[r2SCAN meta-GGA] LaAuIn₂ (Cmcm): permittivity at 633 nm (ε1) = -1.3, permittivity at 633 nm (ε2) = 27
[r2SCAN+rVV10] BaAgScTe2Se (Cmcm): electron density of states mass = 0.72 m_e, effective density of conduction states at 300 K = 1.5e+19 per cm³, distance to the next conduction band = 0.14 eV, hole mass = 0.43 m_e, hole density of states mass = 0.48 m_e, effective density of valence states at 300 K = 8.4e+18 per cm³
[r2SCAN meta-GGA] CaMg4Cu2 (Cmmm): interband ε2 (0.5 eV) = 101, interband ε2 (0.75 eV) = 47, interband ε2 (1 eV) = 24, interband ε2 (1.25 eV) = 18, interband ε2 (1.5 eV) = 11, interband ε2 (2 eV) = 7.6
[r2SCAN+rVV10] Sr₃GaSb₃ (P2₁/c): volume = 33.6 Å³ per atom [experiment: volume = 33.64 Å³/atom (diffraction)]
[r2SCAN meta-GGA] KNa₂BO₃ (Pmmn): shear modulus = 19.7 GPa, Young's modulus = 52.7 GPa, Poisson ratio = 0.34, density = 2.58 g/cm³, hydrostatic bulk modulus = 53.7 GPa, universal anisotropy index = 3.0
[r2SCAN meta-GGA] Hf₂FeCo (P4/mmm): plasma frequency = 4.90 eV, rms Fermi velocity = 5.86 ×10⁵ m/s, resistivity times mean free path = 12.2 ×10⁻¹⁶ Ω m², lowest plasma frequency = 4.87 eV, highest plasma frequency = 4.95 eV, resistivity times mean free path along best axis = 11.7 ×10⁻¹⁶ Ω m²
[r2SCAN meta-GGA] MnNi₂Cu (P4/mmm): nearest neighbours (Mn–Ni) = 2.51 Å, nearest neighbours (Ni–Cu) = 2.51 Å
[r2SCAN meta-GGA] antimony pentoxide (C2/c): r2SCAN gap without the coupling = 1.36 eV [experiment: Sb2O5 (phase not stated): band gap = 3.0 eV (anodic passive film on the metal)]